Calculations on NiFe [C2/m] (-0.8% uniaxial strain along [001]) with WC yield a theoretical band-gap energy of 0.0 eV. With RPBE, we obtain for a nanosheet of TiSTe (-2% biaxial strain in its plane) a theoretical band-gap energy of 0.0 eV. With DFT (PBE), we obtain for Ag6ZnAl [P4/mmm] a theoretical band-gap energy of 0.0 eV. Calculations on ZnSnO2 [P4mm] with DFT (PBE) yield a theoretical band-gap energy of 1.5 eV. With HSE06@PBE, we obtain for Sr2InTaO6 [Fm-3m] a theoretical band-gap energy of 5.7 eV. Experimentally, Sr2InTaO6 (P21/c) has a band gap of 3.84 eV (powder, diffuse reflectance). With MS2, we obtain for TaReS4 [P-6m2] (at 6 GPa) a theoretical band-gap energy of 0.0 eV. With PBE0@PBE, we obtain for cubic CaF2 (-1% uniaxial strain along [001]) a theoretical band-gap energy of 10.0 eV. Measurements on unstrained CaF2 (Fm-3m) find a band gap of 12.0 eV (approximate value). Calculations on CsRb [P4/mmm] with AM05 yield a theoretical band-gap energy of 0.0 eV. With HSE06@PBE, we obtain for BaSnO2 [P4mm] (on the lattice of PbSnO2) a theoretical band-gap energy of 1.9 eV. Calculations on Hf2ZrSiO8 [Amm2] with HSE06@PBE yield a theoretical band-gap energy of 5.4 eV. Calculations on SrTiO3 [R3m] with GW (G₀W₀@PBE) yield a theoretical band-gap energy of 3.8 eV. In the lab, SrTiO3 (perovskite, Pm-3m) shows a band gap of 3.3 eV. Calculations on SbTeI [P21/c] with PBE+D3(BJ) yield a theoretical band-gap energy of 0.9 eV. As measured, SbTeI (phase not stated) has an optical gap of 1.28 eV (in the basal plane, E perpendicular to c). Calculations on a sheet of SnGeSe2 with HSE06 hybrid DFT yield a theoretical band-gap energy of 1.2 eV. With PBE0@PBE, we obtain for GaB5N4P2 [Amm2] a theoretical band-gap energy of 1.8 eV. Calculations on ordered Ge1.5Si1.5N4 [P-6] with HSE06@PBE yield a theoretical band-gap energy of 4.7 eV. With r2SCAN meta-GGA, we obtain for TiWNi2Si4 [P2/m] (at 4 GPa) a theoretical band-gap energy of 0.0 eV. Calculations on In3GaN3Sb [Pm] with DFT (PBEsol) yield a theoretical band-gap energy of 0.0 eV. Calculations on Sn2CSi5 [Cmm2] with PBE0 (remark: doubtful: the k-points may have missed a band edge, or a crossing of bands) yield a theoretical band-gap energy of 0.4 eV. With DFT (PBEsol), we obtain for a sheet of ScGeGaTe4 a theoretical band-gap energy of 0.0 eV. Calculations on wurtzite MgSe [P6_3mc] with HSE06@PBE yield a theoretical band-gap energy of 3.4 eV. Experiment gives MgSe (zinc blende, F-43m) a band gap of 4.05 eV (300 K). Calculations on Ni2OSBr2 [Pmm2] (at 4.5 GPa) with DFT-LDA yield a theoretical band-gap energy of 0.0 eV. Calculations on PtSeTe [P3m1] (at 1.5 GPa) with rVV10 yield a theoretical band-gap energy of 0.0 eV. With PBE0@PBE, we obtain for δ-CsPbI3 a theoretical band-gap energy of 3.8 eV. With vdW-DF-cx, we obtain for w-BN [P6_3mc] (-1% uniaxial strain along [0001]) a theoretical band-gap energy of 5.3 eV. In experiments on unstrained BN (phase not stated), the band gap is 6.4 eV (300 K, indirect). With HSE06@PBE, we obtain for MoSBr [F-43m] a theoretical band-gap energy of 1.7 eV. Calculations on Mg3Hf2O7 [Cmc2_1] (+4.5% biaxial strain in the (001) plane, other dimensions held) with PBE0@PBE yield a theoretical band-gap energy of 6.0 eV. With DFT (PBEsol), we obtain for CoNiC2O6 [R-3] a theoretical band-gap energy of 0.3 eV. Calculations on AgBiO2 [Pmc2_1] (-2% biaxial strain in the (001) plane) with HSE06@PBE yield a theoretical band-gap energy of 1.5 eV. With HSE06@PBE, we obtain for MgPbZr2S6 [Pmm2] (+1% biaxial strain in the (100) plane) (remark: doubtful: the cells may differ in a second way, such as a distortion that only some of them made, so their differences needn't come from the stated change) a theoretical band-gap energy of 2.5 eV. Calculations on ordered ZrSe0.5Te1.5 [P3m1] (+2.4% uniaxial strain along [1-100]) with r2SCAN+SOC yield a theoretical band-gap energy of 0.0 eV. With HSE06@PBE, we obtain for W2MoO9 [P-3m1] (+0.8% uniaxial strain along [0001]) a theoretical band-gap energy of 1.9 eV. Calculations on wurtzite CdS [P63mc] with HSE06@PBE yield a theoretical band-gap energy of 2.1 eV. Experiment gives CdS (P63mc) a band gap of 2.5 eV (298 K).